DFT results

formula	symmetry	theory	result	expt.
tetragonal barium strontium ruthenium oxide BaSrRu₂O₆	No. 123	r²SCAN	density 6.91 g/cc; energy relative to competing phases 26 meV per atom; E_coh 5.37 eV/atom; electronic DOS g(E_F) 0.25 per eV per atom	-
monoclinic sodium hafnium vanadium fluoride NaHf₂VF₁₁	No. 12	r²SCAN	mean atomic volume 14.3 Å^3/atom	volume = 14.25 Å³/atom (diffraction)
CaRh6As3Te	P-6m2	GGA-PBEsol	total magnetic moment per atom 0.00 μB per atom	-
cubic Li₁₂Mg₁₇ intermetallic	No. 217	r²SCAN	mean atomic volume 20.7 Å^3/atom	-
quadruple perovskite CaCu₃Fe₄O₁₂	No. 204	r²SCAN	highest magnetic moment on any atom 3.14 μ_B; spontaneous magnetization 0.80 T; abs(P(E_F)) 69 %; ferromagnetic stabilization energy relative to the lowest competing magnetic order 51 meV per magnetic atom	-
hexagonal LuIr₂ intermetallic	No. 194	GGA-PBE	total magnetic moment per atom 0.00 μB per atom	-
Cs5GdO4	R3	GGA-PBE	ΔH_f -1.56 eV/atom	-
hexagonal lutetium copper silicide LuCuSi	No. 187	r²SCAN	shear elastic modulus 53 GPa; tensile modulus 133 GPa	-